{"compound": "Sr4GeSI2", "space_group": "P2/m", "method": "r2SCAN", "volume per atom [A^3/atom]": 35.6}
{"compound": "cubic zinc telluride", "method": "PBEsol", "volume per atom [A^3/atom]": 27.9, "measured": "volume 28.08 Å³/atom (diffraction)"}
{"compound": "monoclinic BeCd2Se3", "space_group": "Cc, no. 9", "method": "r2SCAN", "volume per atom [A^3/atom]": 24.2}
{"compound": "orthorhombic Cu2GeS3 (copper germanium sulfide)", "space_group": "Imm2, no. 44", "system": "uniaxially strained by -1.2% along [001]", "method": "CHGNet 0.3.0 (machine-learned potential)", "volume per atom [A^3/atom]": 18.8}
{"compound": "trigonal PbGe9Si2", "space_group": "P3m1, no. 156", "method": "r2SCAN", "volume per atom [A^3/atom]": 23.6}
{"compound": "triclinic CaMg2Al2Se6", "space_group": "P1, no. 1", "method": "HSE06", "volume per atom [A^3/atom]": 28.2}
{"compound": "cubic BaFeO3", "system": "-1.2% (111) biaxial strain", "method": "HISS", "volume per atom [A^3/atom]": 11.9, "measured": "unstrained BaFeO3 (R3m): volume 13.08 Å³/atom (293 K, diffraction)"}
{"compound": "cubic ordered Al0.75In0.25As", "space_group": "P-43m, no. 215", "method": "r2SCAN", "volume per atom [A^3/atom]": 24.1}
{"compound": "rhombohedral NaCu4P3", "space_group": "R-3m, no. 166", "method": "r2SCAN", "volume per atom [A^3/atom]": 15.9}
{"compound": "tetragonal LiCu2SbS4", "space_group": "I-42m, no. 121", "method": "HSEsol", "volume per atom [A^3/atom]": 19.7}
{"compound": "AgPbSeF", "space_group": "P4/nmm", "system": "-1.5% biaxial strain in the (001) plane", "method": "r2SCAN", "volume per atom [A^3/atom]": 20.1}
{"compound": "cubic Ca3AlO", "space_group": "Pm-3m, no. 221", "method": "r2SCAN", "volume per atom [A^3/atom]": 22.6}
{"compound": "tetragonal BaLa2InN", "space_group": "P4/mmm, no. 123", "method": "r2SCAN+SOC", "volume per atom [A^3/atom]": 29.4}
{"compound": "Ta2ZrVN4", "space_group": "P4mm", "method": "MACE-MPA-0 (machine-learned potential)", "remark": "not the ground state", "volume per atom [A^3/atom]": 10.8}
{"compound": "In6NP4As", "space_group": "P3m1", "system": "at 0.5 GPa", "method": "r2SCAN", "volume per atom [A^3/atom]": 24.3}
{"compound": "In4NPAs2", "space_group": "P3m1", "system": "+3% biaxial strain in the (10-10) plane", "method": "HSE06", "volume per atom [A^3/atom]": 25.1}